crystal & symmetry & theory & result & experiment \\
\hline
LaAu3F12 & R-3c & r2SCAN meta-GGA & calculated E$_{g}$^dir 2.82 eV; calculated E$_{gap}$ with SO coupling 2.68 eV & - \\
CsPaBr$_{4}$ (cesium protactinium bromide) & No. 12 & HSE06 hybrid DFT & calculated E$_{g}$^dir 1.79 eV & - \\
Rb$_{2}$SrPuBr$_{8}$ (rubidium strontium plutonium bromide) & No. 2 & r2SCAN+U & calculated E$_{g}$^dir 1.03 eV; calculated E$_{gap}$ with SO coupling 1.03 eV & - \\
VSbO$_{4}$ & No. 14 & HSE06 hybrid DFT & calculated E$_{g}$^dir 2.78 eV; calculated E$_{gap}$ with SO coupling 2.56 eV & - \\
ScSrS$_{2}$F & No. 123 & HSE06 hybrid DFT & calculated E$_{g}$^dir 2.74 eV; calculated E$_{gap}$ with SO coupling 2.21 eV & - \\
Al2Se2BrCl & Cm & HSE06 hybrid DFT & calculated E$_{g}$^dir 4.14 eV; calculated E$_{gap}$ with SO coupling 4.01 eV; calculated direct gap E$_{g}$,dir with spin-orbit coupling included 4.02 eV & - \\
LiIn$_{2}$PaS$_{6}$ (lithium indium protactinium sulfide) & No. 146 & HSE06 hybrid DFT & calculated E$_{g}$^dir 2.67 eV; calculated E$_{gap}$ with SO coupling 2.60 eV; calculated direct gap E$_{g}$,dir with spin-orbit coupling included 2.65 eV & - \\
RbH$_{2}$PO$_{4}$·H$_{2}$O & No. 14 & HSE06 hybrid DFT & calculated E$_{g}$^dir 7.21 eV; calculated E$_{gap}$ with SO coupling 7.18 eV & - \\
hexagonal InFeO$_{3}$ & No. 194 & HSE06 hybrid DFT & calculated E$_{g}$^dir 3.11 eV & - \\
NaCePo2 & R-3m & HSE06 hybrid DFT & calculated E$_{g}$^dir 1.99 eV & - \\
BiS2 & C2/m & HSE06 hybrid DFT & calculated E$_{g}$^dir 2.10 eV; calculated E$_{gap}$ with SO coupling 1.47 eV; calculated direct gap E$_{g}$,dir with spin-orbit coupling included 1.62 eV & BiS2 (monoclinic high-pressure phase, C2/m): band gap = 1.1 eV (powder, UV-Vis-NIR spectroscopy) \\
CaVF$_{6}$ (calcium vanadium fluoride) & No. 2 & HSE06 hybrid DFT & calculated E$_{g}$^dir 3.37 eV & - \\